tetragonal NbVO4 [#119], (001) plane strained biaxially by +0.5%; PBEsol; lattice parameter a 3.876 Å; unit cell dimension c 9.550 Å; density 4.811 g/cm3; nearest-neighbor distance averaged over all atoms 1.975 Å; min. V–1NN distance 1.976 Å; longest center-to-vertex distance in the V coordination polyhedron 2.017 Å
trigonal VMn2Rb3O8 [#164]; PBE+U; net magnetization 0.4 Bohr magnetons per atom
calcite-type sodium nitrate, (0001) plane strained biaxially by -0.75%; PBEsol; atomic volume 12 Å^3/atom [observed: unstrained NaNO3 (R-3c): volume = 12.69 Å³/atom (diffraction)]
tetragonal SnSi2 [#119]; MACE-MPA-0 (machine-learned potential); atomic volume 25 Å^3/atom
t-lanthanum niobate, (001) plane strained biaxially by +1%; PBE; lattice parameter a 5.487 Å; unit cell dimension c 11.64 Å; density 5.609 g/cm3; nearest-neighbor distance averaged over all atoms 1.985 Å; min. Nb–1NN distance 1.878 Å; longest center-to-vertex distance in the Nb coordination polyhedron 1.878 Å [observed: unstrained LaNbO4 (monoclinic, C2/c): density = 5.906 g/cm³ (powder, X-ray density, XRD unit cell)]
tetragonal ZnMgO2 [#115], +2.4% equibiaxial strain in (001), other strain components zero; GLLB-SC; calculated smallest direct gap 4.038 eV [observed: ZnMgO2 (alloy, P63mc): band gap = 4.5 eV (film)]
Ag3Cu2NiSn2 [Amm2]; PET-OMat-S (machine-learned potential); isotropic shear modulus μ (Hill approximation) 23.98 GPa; aggregate Young's modulus Y (VRH) 66.02 GPa; ν (Hill average) 0.377; longitudinal wave speed cL in a polycrystal 3.618 km/s; transverse elastic wave velocity in the polycrystal 1.610 km/s; Debye characteristic temperature from elastic data 211.3 K
FeMnP2Te6, free-standing 2D crystal; HSE06; net magnetization 0.5 Bohr magnetons per atom
trigonal ZnBeO2 [#156], -1% [1-100] uniaxial strain; PBE; average lateral strain 0.290 %
orthorhombic Cu3Ba2YO7 [#47], +1% [100] uniaxial strain; r2SCAN (remark: doubtful); density of states within about 0.4 eV of the Fermi energy 0.284 states/eV per atom; strain energy 0.465 meV atom⁻¹
tetragonal PbZrBa2O6 [#123], +2% [110] uniaxial strain; PBEsol; calculated smallest direct gap 0.733 eV
CuPt-ordered GaInSb2, +2% [11-20] uniaxial strain; PBEsol; lattice parameter a 4.464 Å; unit cell dimension c 21.86 Å; density 5.579 g/cm3; nearest-neighbor distance averaged over all atoms 2.695 Å; min. In–1NN distance 2.781 Å; longest center-to-vertex distance in the In coordination polyhedron 2.819 Å
rhombohedral Sn2ZrAg2Sr [#160], +1.6% equibiaxial strain in (0001), other strain components zero; TPSS; density of states within about 0.2 eV of the Fermi energy 0.219 states/eV per atom
clausthalite (lead selenide), (001) plane strained biaxially by +2%; PBEsol; calculated electronic band gap 0.4 eV [observed: unstrained PbSe (Fm-3m): band gap = 0.27 eV (approximate)]
rhombohedral K2ClBr [#166], +3% [11-20] uniaxial strain; vdW-DF-cx (remark: without LO-TO splitting); highest optical phonon frequency at Γ 147 cm^-1
rhombohedral CuLaNCl [#160]; PBE; density 4.460 g/cm3; nearest-neighbor distance averaged over all atoms 2.053 Å; lattice parameter a 4.011 Å; unit cell dimension c 20.19 Å; mean distance between the N site and its first-shell neighbors 1.819 Å
CrOCl (chromium(III) oxychloride), free-standing 2D crystal, +1.6% in-plane biaxial strain; PBEsol; IP 5.7 eV
Ti2CoSi [F-43m], +2% biaxial strain in the (001) plane; PBE; net magnetization 0.8 Bohr magnetons per atom
orthorhombic PdLi2O2 [#71], (100) plane strained biaxially by +1%; B3LYP+D3(BJ); calculated smallest direct gap 3.960 eV
rhombohedral LaFeO3 (lanthanum ferrite) [#160]; PBE; atomic volume 12 Å^3/atom [observed: LaFeO3 (Pnma): volume = 12.14 Å³/atom (275 K, diffraction)]
monoclinic GaIn2P2As [#8]; PBE; calculated electronic band gap 0.0 eV
hexagonal CuRb4PBr3 [#187], 2 GPa; HSE06 (remark: doubtful: the k-mesh, or the interpolation on it, may be too coarse); highest spin moment of any atom 0.000 Bohr magnetons
trigonal MoWS4 [#164]; GFN1-xTB (tight binding) (remark: doubtful: it relaxed to a cell whose proportions differ from the given one's by over 8%); C33 83.33 GPa; C44 9.66 GPa; ν (Hill average) 0.276
orthorhombic Nb2TiHfO8 [#21]; PBEsol (remark: doubtful); density of states within about 0.4 eV of the Fermi energy 0.472 states/eV per atom; spin polarisation of the electronic states near the Fermi level 45.49 %